First-principles data

DFT (PBEsol) predicts that tetragonal perovskite PTO (biaxial ε∥ = -1.2%, (001) plane) (remark: without LO-TO splitting) has a highest optical phonon frequency at Γ of 698 cm^-1. As measured, unstrained PbTiO3 (tetragonal perovskite, P4mm) has a highest zone-centre phonon of 626.8 cm⁻¹ (ceramic, 300 K, unpolarised Raman).

DFT (PBE) predicts that the sodium iron nitride NaFeN (P6_3mc) (biaxial ε∥ = -0.5%, (10-10) plane) has an energy relative to the unstrained structure of 0.365 meV atom⁻¹ and an average in-plane stress (σxx + σyy)/2 (tensile > 0) of -0.814 GPa.

DFT (PBE) gives α-silicon nitride (P31c) (biaxial ε∥ = -1.5%, (0001) plane) (remark: doubtful) a hole effective mass mh* harmonically averaged over directions of 1.504 m_e and an energy relative to the unstrained structure of 7.307 meV atom⁻¹.

DFT (PBE) gives the hafnium titanium germanide Hf3Ti2Ge3 (P6_3/mcm) (remark: doubtful: it includes the strain energy of another functional's geometry) a formation energy from the elements of -0.73 eV atom⁻¹.

SevenNet-l3i5 (machine-learned potential) predicts that intermetallic MnFeCo6 (P4/mmm) has a G_Hill of 76.30 GPa, a modulus of elasticity (Hill average) of 200.8 GPa, a stiffness matrix element C11 of 216.7 GPa, a stiffness matrix element C12 of 154.8 GPa, a stiffness matrix element C13 of 166.7 GPa and a stiffness matrix element C33 of 231.5 GPa.

r2SCAN meta-GGA predicts that the platinum nickel silicide PtNiSi2 (Pmn2_1) has a D(E) averaged from about 0.2 eV below to about 0.2 eV above EF of 0.254 states/eV per atom.

HSE06@PBE predicts that the lanthanum yttrium aluminum oxide La2YAl3O9 (Cmmm) (biaxial ε∥ = +2.4%, (001) plane) has a calculated VBM–CBM gap of 4.54 eV.

r2SCAN meta-GGA gives TiHf4C2N3 (R3m) (under uniaxial strain of +0.75% in the [0001] direction) an atomic volume of 11.6 Å^3/atom.

rev-vdW-DF2 predicts that ordered Sn0.5Ge0.5Se (Pmn2_1) has an atomic volume of 25.3 Å^3/atom.

rev-vdW-DF2 gives ordered W0.5Mo0.5Te2 (P-6m2) (biaxial ε∥ = -1.5%, (0001) plane) a calculated VBM–CBM gap of 0.64 eV.

DFT (PBEsol) predicts that diamond-cubic germanium (Fd-3m) has an atomic volume of 23.0 Å^3/atom. In the lab, it shows a volume of 22.64 Å³/atom (298 K, diffraction).

SCAN gives PbCuTiO4 (I4mm) a D(E) averaged from about 0.2 eV below to about 0.2 eV above EF of 0.116 states/eV per atom.

PET-OMat-S (machine-learned potential) predicts that ordered W0.75Mo0.25Si2 (C2/m) has a formation energy from the elements of -0.37 eV atom⁻¹.

DFT (PBE) predicts that ordered Si0.5Ge0.5 (P3m1) (under uniaxial strain of -1.5% in the [1-100] direction) has an atomic volume of 21.9 Å^3/atom.

rev-vdW-DF2 predicts that Ge2As2Te5 (P-3m1) has a calculated Eg^dir of 0.373 eV.

DFT-LDA gives ordered Mo0.75W0.25S2 (Imm2) (remark: doubtful) a me* of 0.53 m_e.

r2SCAN meta-GGA predicts that ReO3-type tungsten(VI) oxide has a G_Hill of 137.9 GPa, a modulus of elasticity (Hill average) of 350.9 GPa, a stiffness matrix element C11 of 668.1 GPa, a stiffness matrix element C12 of 50.25 GPa and a stiffness matrix element C44 of 74.85 GPa.

DFT (PBEsol) predicts that the cobalt nickel silicide CoNi3Si8 (Cmmm) (under uniaxial strain of +1.5% in the [010] direction) has a maximum distance from Co to its first-shell neighbors of 2.302 Å and a strain averaged over the two transverse directions of -0.516 %.

PBE+D3(BJ) gives Ti2P2As3I3 (Cm) (under uniaxial strain of -3% in the [010] direction) an atomic volume of 24.0 Å^3/atom.

LAK predicts that Si2CGe (P-4m2) (remark: doubtful: it includes the strain energy of another functional's geometry) has a formation energy from the elements of 0.38 eV atom⁻¹.

PET-OMat-S (machine-learned potential) gives CoPt4Ni3 (P4mm) a bulk modulus B0 of 203 GPa.

DFT (PBEsol) gives the thorium osmium boride ThOs2B2 (Fddd) (biaxial ε∥ = +1%, (010) plane) a D(E) averaged from about 0.2 eV below to about 0.2 eV above EF of 0.306 states/eV per atom, an energy relative to the unstrained structure of 3.614 meV atom⁻¹ and an average in-plane stress (σxx + σyy)/2 (tensile > 0) of 3.848 GPa.

DFT (PBEsol) predicts that a freestanding sheet of molybdenum platinum sulfide MoPtS4 has a D(E) averaged from about 0.2 eV below to about 0.2 eV above EF of 0.525 states/eV per atom.

r2SCAN meta-GGA predicts that the scandium gallium aluminum oxide Sc2GaAlO6 (Cm) has an a-axis lattice constant of 11.80 Å, a length of lattice vector b of 3.055 Å, a unit cell dimension c of 6.359 Å, a crystal density of 4.279 g/cm3, a mean nearest-neighbor separation of 1.920 Å and a ∠(a, c) of the conventional cell of 106.9 degrees.

r2SCAN meta-GGA gives PtPdGeSi (P21) a calculated VBM–CBM gap of 0.00 eV.

HSE06@PBE predicts that In2Al2P3As (Amm2) has a calculated VBM–CBM gap of 1.90 eV.

DFT (PBE) predicts that Na2MnCoAs2 (P-4m2) (remark: doubtful) has a net magnetization of 0.25 μ_B/atom.

r2SCAN meta-GGA predicts that the zirconium tungsten oxide ZrWO5 (Pm) has a d_min(W–first shell) of 1.787 Å and a maximum distance from W to its first-shell neighbors of 2.092 Å.

DFT (PBE) gives cubic LAO an aggregate shear-wave velocity VS of 4.489 km s⁻¹ and an elastic-constant Debye temperature TD of 664.0 K.

DFT (PBEsol) predicts that ZnTa2O6 (P42/mnm) has an atomic volume of 11.4 Å^3/atom. Experiment gives ZnTa2O6 (Pbcn) a volume of 11.32 Å³/atom (diffraction).

MACE-MPA-0 (machine-learned potential) gives Ga3Al3N5P (Cm) (+1.5% biaxial strain in the (001) plane) an atomic volume of 12.9 Å^3/atom.

r2SCAN meta-GGA gives Sn2HfGeO8 (Cmm2) (uniaxial strain ∥ [100]: +3%, transverse dimensions constant) a hole effective mass mh* harmonically averaged over directions of 1.616 m_e.